DFT results

1. C2 Si1 Zn1 Zr4 (No. 187): DFT (PBEsol) K_0 136 GPa
2. ordered CdS₀.₆Se₀.₄ (No. 166): WC formation enthalpy -0.60 eV/atom
3. Ag2 Mg1 Si2 Sr1 (No. 164): hybrid DFT (HSE06) computed energy gap 0.00 eV
4. Mg1 Ni2 Zr1 (No. 123): GAM second-order elastic constant C13 67.88 GPa, second-order elastic constant C33 146.1 GPa, second-order elastic constant C44 52.96 GPa, orientationally averaged unscreened plasma frequency 5.046 eV, basal-plane Drude plasma energy ħω_p 4.955 eV, c-axis Drude plasma frequency 5.224 eV
5. Ag2 La1 Mg1 (No. 166): MACE-MPA-0 (machine-learned potential) (remark: without LO-TO splitting) maximum zone-center phonon frequency (no LO-TO splitting) 193 cm-1
6. Cu2 Mg1 Sc1 (No. 194): DFT (PBEsol) D(E) averaged from about 0.2 eV below to about 0.2 eV above E_F 0.748 states/eV per atom, G_VRH 35.87 GPa, polycrystalline Young's modulus (Hill) 94.71 GPa, second-order elastic constant C11 133.1 GPa, second-order elastic constant C12 68.54 GPa, second-order elastic constant C13 55.84 GPa
7. NbCoSi (P-62m): DFT (r2SCAN) (remark: doubtful) intrinsic resistivity at 300 K 162.4 micro-ohm cm
8. Mg2 Pt1 Si1 (No. 194): DFT (r2SCAN) intrinsic resistivity at 300 K 12.5 micro-ohm cm
9. Cu1 Rh1 (No. 129): MS0 mean atomic volume 12.5 Å³/atom
10. Bi2OS2 (P4/nmm), +3% biaxial strain in the (001) plane: vdW-DF-C09 lowest optical phonon frequency at Γ (imaginary shown as negative) 13.73 cm-1
11. F1 I1 Rb1 (No. 139): DFT (PBEsol) computed energy gap 1.40 eV
12. Ba2 Bi1 La1 O6 (No. 12), under uniaxial strain of -4.5% in the [010] direction: DFT (PBEsol) mean atomic volume 16.4 Å³/atom
13. Sn3SSe5 (R3): HSE06+D3(BJ) computed energy gap 1.26 eV; vs experimental value: Sn3SSe5 (alloy, P-3m1): optical gap = 1.41 eV (300 K, piezoreflectance)
14. Ga1 P1 S2 Se2 (No. 1): DFT (PBEsol) (remark: without LO-TO splitting) maximum zone-center phonon frequency (no LO-TO splitting) 513 cm-1
15. Ca2 Cu3 (No. 71): r2SCAN+rVV10 D(E) averaged from about 0.2 eV below to about 0.2 eV above E_F 0.496 states/eV per atom
16. Cu3Au-type VIr₃, at 3 gigapascals: BEEF-vdW lowest optical phonon frequency at Γ (imaginary shown as negative) 119.0 cm-1
17. α-silver gallate (No. 166), +2% [112̄0] uniaxial strain, lateral dimensions fixed: DFT (r2SCAN) computed direct band gap 2.249 eV; vs experimental value: unstrained AgGaO2 (β, cristobalite structure, Pna21): band gap = 2.18 eV
18. Cd1 Cu1 O3 Zn1 (No. 164): DFT (r2SCAN) net spin moment 0.17 μB/atom
19. lithium indium disulfide (No. 156): AM05 harmonic mean of the directional hole effective masses 0.653 m_e, G_VRH 13.52 GPa, polycrystalline Young's modulus (Hill) 36.95 GPa, second-order elastic constant C11 91.94 GPa, second-order elastic constant C12 37.22 GPa
20. Mo1 Ta1 (No. 67): DFT (PBEsol) mean atomic volume 16.4 Å³/atom
21. B2 PdCu (No. 221), (111) plane strained biaxially by -1%: hybrid DFT (HSE06) mean atomic volume 13.3 Å³/atom; vs experimental value: unstrained PdCu (Pm-3m): volume = 13.34 Å³/atom (diffraction)
22. Cs2RuClBr5 (I4mm): DFT (r2SCAN) lowest optical phonon frequency at Γ (imaginary shown as negative) -35.96 cm-1
23. MoSi2-type Ti₂Pd (No. 139): DFT (r2SCAN) (remark: without LO-TO splitting) maximum zone-center phonon frequency (no LO-TO splitting) 319 cm-1
24. La1 Na1 S4 Sr2 (No. 10): hybrid DFT (HSE06) formation enthalpy -2.16 eV/atom